Computed values

r2SCAN gives the (103) facet of CsNiAs (Pnma) a work function of 2.83 eV.
Our DFT code (PBEsol) predicts that MoS2: monolayer MoS2 with 4 O added, structure f151ca has an energy from the start of -4.83 eV.
r2SCAN gives RaCaSbH (P4/nmm) a volume of 29.1 Å³/atom.
r2SCAN gives Na$_{4}$SnS$_{4}$ (P-42$_{1}$c) a calculated least direct gap of 2.64 eV.
r²SCAN+rVV10 predicts that PbVO3Cl (Pnma) has a calculated band gap of 2.29 eV. As measured, PbVO3Cl (Pnma) has a band gap of 2.25 eV (powder, diffuse reflectance).
Our DFT code (r²SCAN) predicts that germanium doped with 10^20 gallium atoms/cm³ and 10^20.7 tin atoms/cm³ at a growth temperature of 900 °C (remark: in holes, at the solubility limit) has a log10 of the doping limit per cm³ of 20.95.
r²SCAN+rVV10 predicts that Li$_{5}$Pd$_{8}$Pb$_{3}$ (Pm-3m) has a volume of 15.4 Å³/atom.
VASP (PBE) gives a 1.5-micrometre layer of Al$_{3}$InAsP$_{3}$ containing 1 × 10¹⁵ dopant atoms per cubic centimetre a breakdown voltage of 81.2 V and an electrons' drift velocity at breakdown of 0.667 10⁷ cm/s.
Our DFT code (PBEsol) gives Al2O3: α-Al2O3 with 1 O and 1 H added, in charge state −1, structure 527bf9 an energy from the start of -0.23 eV.
r2SCAN gives Co11Ni12B6 (Fm-3m) a density of 8.49 g/cm³, an energy above competing phases of 52 meV/atom, a cohesive energy of 5.13 eV/atom and a states at Fermi level of 0.77 per eV per atom.
Our DFT code (PBEsol) gives HfO2: polar orthorhombic HfO2 with 1 C, 1 Ti and 1 H added, and 1 Hf removed, in charge state +1, structure b91ee3 an energy from the start of 1.00 eV.
r2SCAN predicts that the (110) facet of Pr$_{2}$FeCoSi$_{6}$ (Amm2) (ISPIN = 1) has a work function of 3.97 eV.
PBE gives SrNi$_{2}$Ge$_{2}$ (I4/mmm) a volume of 18.2 Å³/atom.
r2SCAN gives the (11-22) facet of BaPtP (P-6m2) a surface energy of 0.73 J/m2.
r2SCAN predicts that ThAl$_{2}$Si$_{2}$ (P-3m1) has a volume of 21.0 Å³/atom.
r²SCAN+U, scaled to measurement gives CsCdP3O9 (Pnma) an energy of Mn²⁺'s emission from r2SCAN+U of 2.25 eV.
rev-vdW-DF2 predicts that TaSeS (P3m1) has a volume of 20.8 Å³/atom.
rev-vdW-DF2 gives BaTeI (C2/m) a density of 5.52 g/cm³ and an energy above competing phases of 68 meV/atom.
r²SCAN+rVV10 predicts that Au$_{3}$Zn$_{3}$Ga$_{4}$ (Im-3m) has a net moment of 0.00 μB/atom.
r2SCAN gives the (001) facet of ZrGeTe (P4/nmm) a surface energy of 0.07 J/m2.
B3LYP-D3(BJ) gives BCl3, 120 °C a reaction energy on oxide of -0.72 eV.
r²SCAN+rVV10 predicts that the (201) facet of YThH$_{4}$ (P4/mmm) has a surface energy of 1.41 J/m2.
r²SCAN+rVV10 predicts that HfCl$_{4}$ (P2/c) has a calculated band gap of 4.31 eV.
Our DFT code (PBE) predicts that Os(0001), 160 °C, 10000 Pa (remark: counted from water less hydrogen) has an energy of adsorbed O of -0.06 eV.